Simulation summary

formula & space group & case & functional & remark & result & measured \\
\hline
In$_{2}$GaAlP$_{4}$ (indium gallium aluminum phosphide) & Pmm2, orthorhombic & neutral missing Ga atom (VGa), 32-atom host supercell, chemical potentials taken from the elemental phases & MACE-MPA-0 (machine-learned potential) & - & defect formation energy 3.0 eV & - \\
wolframite-type ScTaO4 & P2/c & (001) surface, 5.2 Å film & DFT-PBEsol & - & E$_{vac}$ − E$_{CBM}$ 3.8 eV & - \\
ZrTi$_{5}$N$_{6}$ (zirconium titanium nitride) & C2/m, monoclinic & (100)-oriented surface, 6.4 Å thick film & vdW-DF-C09 & - & DOS near E$_{F}$ (about ±0.2 eV) 0.360 states/eV per atom & - \\
GaAs (gallium arsenide) & R$\bar{3}$m, rhombohedral & (0001)-oriented surface, 20.0 Å thick film & WC & - & electron work function 4.3 eV & GaAs (zincblende, F-43m): work function 4.71 eV \\
B1 MgS & - & neutral missing S atom (VS), Mg-rich limit, 32-atom supercell & DFT-PBE & doubtful: it includes the strain energy of another functional's geometry & defect formation energy 1.2 eV & - \\
rhombohedral Bi$_{2}$Se$_{3}$ & - & nanosheet, N = 3 layers & HSE06@PBE & - & E$_{vac}$ − E$_{CBM}$ 5.0 eV & - \\
SiC & Pm, monoclinic & substitutional B impurity at the C site (BC) (site 2 of 6), 1 out of 12 & DFT-PBE & - & DOS near E$_{F}$ (about ±0.4 eV) 0.040 states/eV per atom & - \\
Sn2Si3Ge5 & Imm2 & - & PET-OMat-S (machine-learned potential) & - & Voigt–Reuss–Hill shear modulus 40.11 GPa; E$_{VRH}$ 97.73 GPa; polycrystalline Poisson's ratio ν (Hill average) 0.218; H$_{V}$ (empirical estimate) 6.056 GPa & - \\
HfZrSe$_{2}$Te$_{2}$ & Cm, monoclinic & - & rev-vdW-DF2 & - & DOS near E$_{F}$ (about ±0.2 eV) 0.175 states/eV per atom & - \\
1T-TaS$_{2}$ & P$\bar{3}$m1, trigonal & nanosheet, N = 2 layers & DFT-r2SCAN & - & electron work function 5.2 eV & TaS2 (P-3m1): work function 5.2 eV \\
(11$\bar{2}$0)-oriented hexagonal antiperovskite Ba$_{3}$NSb surface & P6$_{3}$/mmc, hexagonal & 15.2 Å thick film & RPBE & - & E$_{vac}$ − E$_{CBM}$ 0.5 eV & - \\
AgInSe$_{2}$ (silver indium selenide) & P3m1, trigonal & - & MACE-MPA-0 (machine-learned potential) & - & formation energy per atom -0.4 eV/atom & AgInSe2 (I-42d): formation enthalpy -241.8 kJ/mol, or -0.6265 eV/atom \\
GaAlNAs & R3m & In substituting for Al, 1 in 7 & DFT-r2SCAN & doubtful: it includes the strain energy of another functional's geometry & energy of substitution 0.6 eV & - \\
(010)-oriented gamma-AlH$_{3}$ surface & - & 11.0 Å thick film & DFT (LDA) & - & E$_{vac}$ − E$_{VBM}$ 6.2 eV & - \\
TiHfCN & P4mm, tetragonal & substitutional B impurity at the N site (BN) (next to 1 Hf and 5 Ti), 1 out of 8 & DFT-r2SCAN & - & DOS near E$_{F}$ (about ±0.4 eV) 0.222 states/eV per atom & - \\
orthorhombic SiS$_{2}$ & - & substitutional Se impurity at the S site (SeS), 1 out of 24 & PBE+D3(BJ) & - & cell length a 5.404 Å; unit cell dimension b 9.567 Å; lattice constant c 5.532 Å; avg. dopant–NN distance (2 neighbors) 2.283 Å; relative change in mean atomic volume 0.708 % & - \\
PdNiBi$_{2}$ intermetallic & P$\bar{3}$m1, trigonal & (11$\bar{2}$0)-oriented surface, 4.2 Å thick film & MACE-MPA-0 (machine-learned potential) & - & E$_{surf}$ 0.6 J/m^2 & - \\
Ta$_{3}$CN$_{2}$ & Amm2, orthorhombic & - & DFT-PBE & - & cell length a 2.935 Å; unit cell dimension b 9.233 Å; lattice constant c 5.222 Å; volumetric mass density 13.68 g/cm³; average nearest-neighbour interatomic distance 2.103 Å; minimum nearest-neighbour distance 2.050 Å & - \\
hexagonal La2O3 & P-3m1 & neutral O vacancy (6-fold site), 30-atom cell, La-rich & LAK & doubtful: it includes the strain energy of another functional's geometry & defect formation energy 0.6 eV & - \\
ordered InTe$_{0.5}$Se$_{0.5}$ & Cm, monoclinic & nanosheet, layer number N = 1 & HSE06@PBE & doubtful & E$_{vac}$ − E$_{CBM}$ 3.9 eV & - \\
Ge2Si & P3m1 & neutral Si vacancy (site 4 of 4), 48-atom cell & SCAN & doubtful & M$_{tot}$ per cell 0.215 μB; maximum local spin moment 0.046 μB & - \\
RhNiAs (rhodium nickel arsenide) & P4/nmm, tetragonal & neutral interstitial H (H$_\text{i}$), 24-atom host supercell, chemical potentials taken from the elemental phases & DFT-PBEsol & - & defect formation energy 1.0 eV & - \\
TiCl$_{4}$ (titanium chloride) & P2/c, monoclinic & - & vdW-DF-cx & - & effective mass of electrons 3.82 mₑ & - \\
TaW$_{3}$S$_{6}$Te$_{2}$ & P3m1, trigonal & substitutional Sb impurity at the Te site (SbTe) (9-fold site), 1 out of 6 & DFT-PBEsol & doubtful: it includes the strain energy of another functional's geometry & energy of substitution 0.1 eV & - \\